PdSi3 (Pmmn) by PBEsol -> atomic volume 14.7 Å3/atom
Na$_{3}$AlF$_{6}$ (sodium aluminum hexafluoride) (I4/mmm) by PBEsol -> atomic volume 14.5 Å3/atom; vs measured: Na3AlF6 (P21/c): volume = 11.72 Å³/atom (diffraction)
Mn$_{2}$FeAs (F-43m), -1% [111] uniaxial strain by SevenNet-0 (machine-learned potential) -> atomic volume 11.6 Å3/atom
Mn2O3 (Ia-3) by PBEsol -> atomic volume 10.3 Å3/atom; vs measured: volume = 10.44 Å³/atom (diffraction)
Ti$_{2}$V$_{2}$CN$_{3}$ (Cmmm), +3.6% [001] uniaxial strain by PBEsol -> atomic volume 9.2 Å3/atom
Cu$_{2}$AlBS$_{4}$ (C2) by PBEsol -> atomic volume 15.9 Å3/atom
CeNi (Cmcm) by HSE06 -> atomic volume 19.9 Å3/atom
CaSr$_{3}$Pd (I4mm) by r2SCAN -> atomic volume 44.0 Å3/atom
Ag (metallic silver), ε$_{biax}$ = +0.75% in the (111) plane by PBEsol (remark: doubtful: the k-mesh, or the interpolation on it, may be too coarse) -> atomic volume 16.8 Å3/atom; vs measured: unstrained Ag (Fm-3m): volume = 17.05 Å³/atom (293 K, diffraction)
ordered In$_{2}$SSe$_{1.5}$Te$_{0.5}$ (Pm), pressure: 1.5 GPa by PET-MAD-S 1.6+D3(BJ) (machine-learned potential) -> atomic volume 25.1 Å3/atom
SrLa$_{2}$HfO$_{6}$ (R-3) by MACE-MPA-0+D3(BJ) (machine-learned potential) -> atomic volume 15.9 Å3/atom
C$_{6}$H$_{12}$Cl$_{2}$HgN$_{4}$Se$_{3}$ (P-1) by HSE06+D3 -> atomic volume 13.7 Å3/atom